Within r2SCAN, Al2Ge2O7 (C2/c) is found to have a calculated lowest direct bandgap of 4.21 eV.

HfTi2O6 (C2/m) was studied in HSE06, where its calculated bandgap equals 4.66 eV.

lanthanum niobate (P21/c) was studied in HSE06, where its calculated lowest direct bandgap equals 4.83 eV. In the lab, LaNbO4 (C2/c) shows an optical gap of 4.35 eV (from a fit that allows for excitons, at an unstated temperature, by diffuse reflectance, on a powder).

Mg3Pt3Ru4Ir2O24 (Immm) was studied in r2SCAN, where its average volume per atom equals 10.6 Å^3/atom.

Within r2SCAN+U, HfV15O40 (I4) (remark: the magnetic order is undecided) is found to have a largest atomic magnetic moment of 0.76 Bohr magnetons, a volume magnetization μ0M of 0.02 T and an E(lowest non-FM order) − E(FM) of 0.0 meV per magnetic atom.

Ni5Pt3 (112) (P4/mmm) was studied in r2SCAN, where its r²SCAN adsorption energy of F equals -0.65 eV.

Within r2SCAN+U, Sr16Co7AuMo8O48 (P-1) (remark: the magnetic order is undecided) is found to have a total magnetic moment per atom of 0.10 μB/atom.

KAu2 (10-11) (P6/mmm) was studied in r2SCAN+rVV10, where its specific surface energy equals 0.44 J/m2.